Computed values

Compound; Symmetry; Case; Theory; Calculated smallest direct gap [eV]; measured
tin selenide SnSe2; -; ultrathin sheet, +1.2% biaxial strain in its plane; PBEsol; 1.051; -
cubic BaZrO3; Pm-3m, cubic; at 6 GPa; PBEsol; 3.354; BaZrO3 (cubic perovskite, Pm-3m) at ambient pressure: smallest direct gap = 4.89 eV (UV-visible transmittance)
PbSeO3; P21/m, monoclinic; +1.6% biaxial strain in the (001) plane, other dimensions held; LDA; 2.606; unstrained PbSeO3 (P21/m): band gap = 3.17 eV
GeSi3; P2/m, monoclinic; -; r2SCAN; 0.889; -
titanium hafnium carbide TiHfC2; R3m, rhombohedral; -; PW91; 0.362; -
hafnium zirconium oxide HfZrO4; Pmmn, orthorhombic; -; PBE0@PBE; 7.000; -
gallium aluminum antimonide GaAlSb2; P3m1, trigonal; -; GW (G0W0@PBE); 0.775; -
zinc-blende InP; F-43m; -3% biaxial strain in the (001) plane; PBEsol; 0.612; unstrained InP (cubic, F-43m): band gap = 1.34 eV (293 K)